formula & symmetry & system & theory & net spin moment [μ_B/atom] & experimental value \\
\hline
Mo₃NbO₈ & P2/m & - & DFT-r2SCAN & 0.58 & - \\
Fe₂Y & Fd3̄m & at the lattice parameters of ZrFe₂ & DFT-PBE & 0.87 & unstrained Fe2Y (Fd-3m): net moment 0.967 μB/atom (at 4.2 K) \\
VTiSi & F-43m & - & DFT-r2SCAN & 1.43 & - \\
NiPd & P4mm & - & DFT-PBEsol & 0.49 & - \\
Mn₂O₅Sr₂ & Pbam & - & PBE+U & 0.89 & - \\
Co₄FePt₃ & I4/mmm & - & DFT-PBE & 1.38 & - \\
Mn₂Se₄Zn & Fd3̄m & +0.5% uniaxial strain parallel to [001] & PW91 & 1.13 & - \\
CoFe₃Ni₂ & C2/m & under biaxial strain of +2% in the (001) plane & DFT-PBE & 1.77 & - \\
CoNi₂Pd & C2/m & +1% uniaxial strain parallel to [100] & DFT-PBE & 0.86 & - \\
Fe3TlTe3 & P63/m & +0.8% uniaxial strain along [0001] & DFT (LDA) & 0.87 & - \\
Fe₃GaO₆ & R3 & - & DFT (LDA) & 0.50 & - \\
KNiInF6 & Imma & - & DFT-r2SCAN & 0.00 & - \\